* monoclinic Rh₄Ir₂Pt₃ (space group C2/m, monoclinic): r2SCAN (remark: metallic, and in good metals electrons carry most of the heat) ratio of bulk modulus to shear modulus 2.02, longitudinal wave velocity 5.28 km/s, transverse elastic wave velocity v_t 2.88 km/s, average sound velocity 3.21 km/s, Debye temperature T_D 394 K, minimum lattice thermal conductivity 1.0 W/m-K
* NbN (space group P-62m): r2SCAN (remark: metallic, and in good metals electrons carry most of the heat) ratio of bulk modulus to shear modulus 1.69, longitudinal wave velocity 8.32 km/s, transverse elastic wave velocity v_t 4.79 km/s, average sound velocity 5.31 km/s, Debye temperature T_D 702 K, minimum lattice thermal conductivity 2.0 W/m-K [measured: NbN (hexagonal epsilon-NbN, P63/mmc): longitudinal speed of sound 8.77 km/s (ceramic, 300 K, ultrasonic interferometry), transverse speed of sound 4.91 km/s (ceramic, 300 K, ultrasonic interferometry), Debye temperature 738 K (ceramic, 300 K, from elastic constants, ultrasonic interferometry)]
* orthorhombic VNiP (space group Pnma, orthorhombic): r2SCAN (remark: metallic, and in good metals electrons carry most of the heat) ratio of bulk modulus to shear modulus 1.70, longitudinal wave velocity 6.95 km/s, transverse elastic wave velocity v_t 3.99 km/s, average sound velocity 4.43 km/s, Debye temperature T_D 582 K, minimum lattice thermal conductivity 1.6 W/m-K
* tetragonal Ni₅AsTe₂ (space group I4/mmm, tetragonal): r2SCAN+rVV10 (remark: metallic, and in good metals electrons carry most of the heat) ratio of bulk modulus to shear modulus 1.62, longitudinal wave velocity 3.15 km/s, transverse elastic wave velocity v_t 1.84 km/s, average sound velocity 2.04 km/s, Debye temperature T_D 240 K, minimum lattice thermal conductivity 0.59 W/m-K
* monoclinic La₂Co₂Al₂C (space group C2/m, monoclinic): r2SCAN (remark: metallic, and in good metals electrons carry most of the heat) ratio of bulk modulus to shear modulus 1.91, longitudinal wave velocity 4.47 km/s, transverse elastic wave velocity v_t 2.48 km/s, average sound velocity 2.76 km/s, Debye temperature T_D 308 K, minimum lattice thermal conductivity 0.74 W/m-K
* LaNiAl4Ge2 (space group R-3m): r2SCAN (remark: metallic, and in good metals electrons carry most of the heat) ratio of bulk modulus to shear modulus 1.53, longitudinal wave velocity 5.92 km/s, transverse elastic wave velocity v_t 3.50 km/s, average sound velocity 3.88 km/s, Debye temperature T_D 429 K, minimum lattice thermal conductivity 0.99 W/m-K
* trigonal CaCu₂F₉ (space group P321, trigonal): r2SCAN ratio of bulk modulus to shear modulus 1.42, longitudinal wave velocity 4.04 km/s, transverse elastic wave velocity v_t 2.43 km/s, average sound velocity 2.69 km/s, Debye temperature T_D 345 K, minimum lattice thermal conductivity 0.92 W/m-K
* CoRhP (space group F-43m): r2SCAN (remark: metallic, and in good metals electrons carry most of the heat) ratio of bulk modulus to shear modulus 2.54, longitudinal wave velocity 6.59 km/s, transverse elastic wave velocity v_t 3.35 km/s, average sound velocity 3.75 km/s, Debye temperature T_D 480 K, minimum lattice thermal conductivity 1.4 W/m-K